First-principles data

We ran HSE06 on orthorhombic Ag7 In1 in Fmmm (with the lattice vectors of Ag7Al) and found that its calculated band gap is 0.0 eV.
We ran rev-vdW-DF2 on orthorhombic Cu2 Se2 Sn1 Te1 in Imm2 and found that its calculated band gap is 0.0 eV.
We ran HSE06 on hexagonal Na1 P1 Zn1 in P-6m2 and found that its calculated band gap is 1.2 eV.
When LaAgSb in P63/mmc (on the lattice of LaCuSb) is calculated with HSE06, the calculated band gap is 0.0 eV.
We ran HSE06 on cubic Cu1 Ir4 Ti1 in F-43m and found that its calculated band gap is 0.0 eV.
When MoP2 in Cmc21 (+1.5% uniaxial strain along [100], other dimensions held) is calculated with HSE06, the calculated band gap is 0.0 eV. When unstrained MoP2 (orthorhombic Cmc21) is measured, the band gap is 0 eV (metallic, no gap).
We ran M08-HX on tetragonal ordered Sn0.5Ge0.5O2 in I-4m2 and found that its calculated band gap is 7.3 eV.
When hexagonal Ba1 Rh3 Zn2 in P6/mmm is calculated with LDA, the calculated band gap is 0.0 eV.
We ran TASK on Cu3ClI2 in Imm2 and found that its calculated band gap is 2.1 eV.
When Sr2SnH8 in C2/m (+2% biaxial strain in the (001) plane, other dimensions held) is calculated with DD-r2SCANH, the calculated band gap is 4.0 eV.
When orthorhombic C1 Cr4 Cu2 N1 in Pmm2 (+1.5% uniaxial deformation along [001]) is calculated with r2SCAN (remark: doubtful), the calculated band gap is 0.0 eV.
We ran r2SCAN+D4 on MgAgCl3 in R-3 and found that its calculated band gap is 3.6 eV.
When monoclinic ordered CsRbAgP0.5As0.5 in Pm is calculated with HSE06, the calculated band gap is 1.7 eV.
We ran MS1 on orthorhombic Au1 Ga1 Se4 Zn2 in Amm2 and found that its calculated band gap is 0.0 eV.
We ran HSE06+D3(BJ) on monoclinic O4 Ru1 in C2/c (under biaxial strain of -3% in the (100) plane, other dimensions fixed) and found that its calculated band gap is 3.4 eV.
When Fe7Ir in P4/mmm is calculated with HSE06, the calculated band gap is 0.0 eV.
We ran HSE06 on TbPtBi in F-43m and found that its calculated band gap is 0.0 eV.
When ZrTi2PtSi4 in Pm (+1.6% biaxial strain in the (001) plane, other dimensions held) is calculated with PBEsol, the calculated band gap is 0.0 eV.
When tetragonal La2 Pd2 Tl1 in P4/mbm is calculated with optB88-vdW, the calculated band gap is 0.0 eV.
When VAl8 in I4/mmm is calculated with r2SCAN, the calculated band gap is 0.0 eV.
When tetragonal C1 Cr1 N2 Ta2 in I4/mmm is calculated with HSE06, the calculated band gap is 0.0 eV.
We ran WC on tetragonal Cr1 Ni9 Sc2 in P4/mmm (+1.5% uniaxial deformation along [001]) and found that its calculated band gap is 0.0 eV.
We ran BLYP on YbFe2Ge2 in I4/mmm (spins alternating (001) planes) (remark: 4f levels left out) and found that its calculated band gap is 0.0 eV. Experimentally, YbFe2Ge2 (I4/mmm) has a band gap of 0 eV (a metal, no gap).
We ran HSE06 on ZnSb2O6 in C2/m (on the lattice of ZnV2O6) and found that its calculated band gap is 2.6 eV. In the lab, unstrained ZnSb2O6 (tri-rutile, P42/mnm) shows a band gap of 3.38 eV (single crystal, optical absorption).
When tetragonal Fe3 Ge1 O4 in I-42m is calculated with PBEsol (remark: not the ground state), the calculated band gap is 0.0 eV.
We ran PBE0 on WZ InAs (+3% uniaxial deformation along [0001]) and found that its calculated band gap is 0.9 eV. As measured, InAs (wurtzite, P63mc) has a band gap of 0.48 eV (nanostructure, 10 K, polarized photocurrent spectroscopy).
We ran TASK on orthorhombic Hg1 Pb3 S3 Se1 in Pmmm and found that its calculated band gap is 0.0 eV.
When rhombohedral Bi1 Ga1 Ni2 O6 in R3 is calculated with HSE06, the calculated band gap is 1.1 eV.
We ran revTPSS on tetragonal Cd1 Hf2 Mo1 in P4/mmm (with the lattice vectors of Hf2MoIn) and found that its calculated band gap is 0.0 eV.
When monoclinic Al1 As5 B2 Ga2 in Cm (Cm atomic arrangement with 50% mixed pairs) is calculated with r2SCAN, the calculated band gap is 0.8 eV.
We ran HSE06 on rhombohedral ordered Hg0.25Mg0.75S0.75Te0.25 in R3m (with the lattice vectors of HgCd3S3Te) and found that its calculated band gap is 0.9 eV.
When orthorhombic Pt7 Rh2 in Fmmm is calculated with HISS, the calculated band gap is 0.0 eV.